Simulation summary

AlB2-type MgB₂ (space group P6/mmm, no. 191) was studied in r²SCAN, where its ab-plane ρ × λ equals 8.727 10⁻¹⁶ Ω m², its (ρλ)_c equals 10.80 10⁻¹⁶ Ω m², its isotropic aggregate VP equals 11.05 km s⁻¹, its vt (polycrystal) equals 6.959 km s⁻¹ and its elastic-constant Debye temperature TD equals 1075 K. As measured, MgB2 (P6/mmm) has a Debye temperature of 965 K (polycrystal, calorimetric). PtRhCu₂ (space group I4̄m2, no. 119) was studied in revPBE, where its near-Fermi-level density of states (DOS, window half-width ≈ 0.2 eV) equals 1.208 states/eV per atom, its average Fermi velocity equals 2.010 10⁵ m/s, its spin polarization near the Fermi level equals -10.22 % and its highest spin magnetic moment among all atomic sites equals 0.320 Bohr magnetons. Within GGA-PBEsol, ScInAlN₃ (space group P3m1, no. 156) (+3% uniaxial strain along [0001], other dimensions held) (remark: without LO-TO splitting) is found to have a top zone-centre optical mode of 640 cm⁻¹. zinc-blende CdS (space group F-43m) was studied in DFT-LDA, where its bulk modulus B0 equals 68 GPa. When CdS (P63mc) is measured, the bulk modulus is 62 GPa. Within GGA-PBE, alpha-MoB2 (space group P6/mmm) is found to have a near-Fermi-level density of states (DOS, window half-width ≈ 0.2 eV) of 0.485 states/eV per atom and an average Fermi velocity of 6.580 10⁵ m/s. Ni₃RhAl₄ (space group Im3̄m, no. 229) was studied in LAK, where its near-Fermi-level density of states (DOS, window half-width ≈ 0.4 eV) equals 0.516 states/eV per atom and its E_mix (ref. NiAl and RhAl, both Pm3̄m) equals 37.03 meV/atom. Sr (space group Fm3̄m, no. 225) was studied in GGA-PBEsol, where its volume equals 51.8 Å^3/atom. As measured, Sr (Fm-3m) has a volume of 56.32 Å³/atom (diffraction). TaVN (space group P4/nmm) was studied in r²SCAN, where its ΔEf equals -1.00 eV atom⁻¹. Within r²SCAN, TaNbC₂ (space group P3̄m1, no. 164) is found to have a ΔEf of -0.36 eV atom⁻¹. CsCl-type MgLa (+2% uniaxial strain along [001], other dimensions held) was studied in GGA-PBEsol (remark: without LO-TO splitting), where its top zone-centre optical mode equals 199 cm⁻¹. Ti2CGe MAX phase (space group P63/mmc) (at 12 GPa) was studied in GGA-PBEsol, where its volume equals 12.2 Å^3/atom. breithauptite (NiSb) (at 15 GPa) was studied in GGA-PBE (remark: doubtful), where its average Fermi velocity equals 7.039 10⁵ m/s.